Simulation summary

According to DFT-PBE, Ba2S3 (I41md) has a calculated lowest direct bandgap of 1.610 eV.
At the DFT-PBE level, hcp Hf (P63/mmc) (+1.5% biaxial strain in the (10-10) plane) shows a mean density of states in a window of roughly ±0.2 eV centred on EF of 0.815 states/eV per atom, a mean magnitude of the group velocity on the Fermi surface of 3.827 10⁵ m/s, an E_strain of 6.951 meV/atom and a direction-averaged in-plane stress σip (positive for tension) of 3.010 GPa.
According to DFT-r2SCAN, CuIn2GeO6 (P-6m2) (-1.2% biaxial strain in the (0001) plane) has a volume per atom of 11.6 Å³/atom.
According to DFT-PBEsol, MgGeCS (#25) has a lowest q = 0 optical phonon frequency ν_opt (minus sign if imaginary) of 136.2 cm^-1.
At the SevenNet-l3i5 (machine-learned potential) level, SrCdHf2O6 (#225) shows a ΔEf of -2.83 eV per atom.
At the DFT-PBEsol level, Ge4SSe3 (Pmmm) shows a volume per atom of 20.9 Å³/atom.
According to PET-OMat-S (machine-learned potential), AgTe (Pnma) has a ΔEf of -0.06 eV per atom.
According to DFT-PBEsol, an isolated sheet of TiPBr (in-plane uniaxial ε = -1.5%, ⊥ shortest lattice translation) has a unit cell dimension a of 3.506 Å, a cell length b of 4.742 Å, an average nearest-neighbour interatomic distance of 2.444 Å, a geometric thickness (center to center of the outermost atoms) of 5.485 Å, a shortest center-to-vertex distance in the P coordination polyhedron of 2.371 Å and a maximum first-shell bond length around phosphorus of 2.445 Å.
At the MACE-MPA-0 (machine-learned potential) level, LaGa5Al2O12 (#146) (remark: without LO-TO splitting) shows a highest phonon wavenumber at q = 0 (without LO–TO splitting) of 729 cm^-1.
According to DFT-PBE, Hf3N2 (#160) (under biaxial strain of +1.5% in the (0001) plane) has a (0001) out-of-plane strain of -1.052 %.
At the PET-MAD-S 1.6 (machine-learned potential) level, Sn2GeSiO8 (P2/m) (+2.25% biaxial strain in the (001) plane, other dimensions held) shows an E_strain of 17.45 meV/atom and a direction-averaged in-plane stress σip (positive for tension) of 11.51 GPa.
According to optB88-vdW, WSSe (#164) has a calculated bandgap of 0.86 eV. When WSSe (P3m1) is measured, the optical gap is 1.9 eV (film, 1 layer, 0 K, photoluminescence).
According to GLLB-SC, Sn2HfS6 (#164) (-3% (0001) biaxial strain, out-of-plane dimension fixed) has an electron band mass of 0.52 m₀.
At the DFT-r2SCAN level, an isolated sheet of SnSeTe (under an in-plane biaxial strain of +2.4%) (remark: doubtful) shows an E_strain of 10.24 meV/atom.
At the PET-OMat-S (machine-learned potential) level, TiWRu2N2 (#99) shows a volume per atom of 12.1 Å³/atom.
According to DFT-r2SCAN, CuGaSiO4 (Cc) (+1% biaxial strain in the (001) plane) has a calculated bandgap of 1.00 eV.